## FeCu2Al4 (space group I4/mmm, tetragonal)
HSE03 results
compression modulus: 124 GPa

## Na2SiSeO6 (space group R3, rhombohedral), (11-20) plane strained biaxially by +0.75%
DFT-r2SCAN results
static k value: 7.7

## rhombohedral BaBiO3, +0.8% axial strain in the [0001] direction
DFT-r2SCAN results
a: 6.182 angstrom
c lattice constant: 15.08 angstrom
calculated density: 7.872 g cm⁻³
mean nearest-neighbor separation: 2.265 angstrom
shortest O nearest-neighbour distance: 2.128 angstrom
maximum first-shell O–neighbour separation r_max: 2.298 angstrom
measured: unstrained BaBiO3 (R-3): a = 6.173, c = 15.015 Å (diffraction); unstrained BaBiO3 (orthorhombic): density = 7.88 g/cm³

## Mg2WCu3 (space group P4/mmm, tetragonal)
DFT-r2SCAN results
E_form: 0.14 eV per atom